Ag2Ba2CSe (P-6m2) by PBEsol (remark: doubtful) → density of states N(E) averaged over approximately EF ± 0.2 eV 0.096 states/eV per atom
PtSc (Pm-3m), on the lattice of ScRu by r²SCAN (remark: doubtful) → density of states N(E) averaged over approximately EF ± 0.2 eV 0.512 states/eV per atom
AuGe2SbTe5 (P3m1) by PBEsol → density of states N(E) averaged over approximately EF ± 0.2 eV 0.610 states/eV per atom
Si5C2Ge3 (I-4m2) by r²SCAN → density of states N(E) averaged over approximately EF ± 0.2 eV 0.062 states/eV per atom
L21 InNi2Ti, +0.75% biaxial strain in the (001) plane by LDA → density of states N(E) averaged over approximately EF ± 0.2 eV 0.842 states/eV per atom, mean Fermi velocity ⟨vF⟩ 2.809 10⁵ m/s, energy difference ΔE with respect to the unstrained lattice 0.638 meV atom⁻¹, average of the two in-plane principal stresses (tension taken as positive) 1.077 GPa
CN3Zr6 (R3), +2.25% uniaxial strain along [0001] by PBE → density of states N(E) averaged over approximately EF ± 0.2 eV 0.632 states/eV per atom, energy difference ΔE with respect to the unstrained lattice 6.723 meV atom⁻¹, uniaxial stress (tension positive) 6.437 GPa
beta-MnO2 (P42/mnm), -1% biaxial strain in the (100) plane by PBE → density of states N(E) averaged over approximately EF ± 0.2 eV 0.183 states/eV per atom, largest local spin magnetic moment μ_spin 2.494 μ_B, energy difference ΔE with respect to the unstrained lattice 0.980 meV atom⁻¹, average of the two in-plane principal stresses (tension taken as positive) -1.764 GPa; vs lab value: unstrained MnO2 (rutile, P42/mnm): ordered moment 2.34 μB (for Mn, neutron scattering)
NiTi2 (Fm-3m) by WC → density of states N(E) averaged over approximately EF ± 0.2 eV 1.767 states/eV per atom